Simulation summary

GeSi2C2Sn in No. 156; SevenNet-l3i5 (machine-learned potential); Voigt–Reuss–Hill shear modulus 32.98 GPa; VRH-averaged elastic modulus E 90.05 GPa; elastic modulus C11 178.6 GPa; elastic modulus C12 86.49 GPa; elastic modulus C13 77.82 GPa; elastic modulus C33 163.7 GPa
Co3NiTe4 in No. 10; MACE-MPA-0 (machine-learned potential); Voigt–Reuss–Hill shear modulus 45.04 GPa; VRH-averaged elastic modulus E 115.5 GPa; VRH Poisson's ratio 0.282; longitudinal sound velocity v_l (polycrystalline) 4.157 km s⁻¹; polycrystalline shear wave velocity 2.288 km s⁻¹; Debye temperature Θ_D from the average sound velocity 289.7 K
TiSiO4 in No. 216; rigid-ion Morse (force field); Voigt–Reuss–Hill shear modulus 34.41 GPa; VRH-averaged elastic modulus E 93.37 GPa; maximum phonon frequency at Γ (simulation cell) 1057 cm-1
V2Si3Ge in Amm2; PET-OMAD-S (machine-learned potential); Voigt–Reuss–Hill shear modulus 120.7 GPa; VRH-averaged elastic modulus E 291.9 GPa; VRH Poisson's ratio 0.209; longitudinal sound velocity v_l (polycrystalline) 7.699 km s⁻¹; polycrystalline shear wave velocity 4.668 km s⁻¹; Debye temperature Θ_D from the average sound velocity 654.3 K
ScGaAl2N4 in P3m1; PET-MAD-S 1.6 (machine-learned potential); Voigt–Reuss–Hill shear modulus 78.65 GPa; VRH-averaged elastic modulus E 206.1 GPa; elastic modulus C11 318.3 GPa; elastic modulus C12 117.3 GPa; elastic modulus C13 111.6 GPa; elastic modulus C33 309.8 GPa
ZnTe; MACE-MPA-0 (machine-learned potential); Voigt–Reuss–Hill shear modulus 20.50 GPa; VRH-averaged elastic modulus E 53.57 GPa; elastic modulus C11 62.66 GPa; elastic modulus C12 37.95 GPa; elastic modulus C44 28.78 GPa; VRH Poisson's ratio 0.307; vs experiment: shear modulus = 23.5 GPa, Young's modulus = 61.3 GPa (bulk sample, nanoindentation), C11 = 71.1 GPa (298 K), C12 = 40.78 GPa (cubic, single crystal, 298 K, constant E), C44 = 31.15 GPa (cubic, single crystal, 298 K), Poisson's ratio = 0.3 (isotropic average of measured elastic constants)
Mg4CePtAg2 in No. 166; PET-OMat-S (machine-learned potential); Voigt–Reuss–Hill shear modulus 15.33 GPa; VRH-averaged elastic modulus E 43.58 GPa; elastic modulus C11 129.3 GPa; elastic modulus C12 94.60 GPa; elastic modulus C13 74.01 GPa; elastic modulus C33 103.7 GPa
InGa3Te4 in P3m1; PET-MAD-S 1.6+D3(BJ) (machine-learned potential); Voigt–Reuss–Hill shear modulus 17.77 GPa; VRH-averaged elastic modulus E 44.19 GPa; elastic modulus C11 70.08 GPa; elastic modulus C12 19.89 GPa; elastic modulus C13 9.41 GPa; elastic modulus C33 47.78 GPa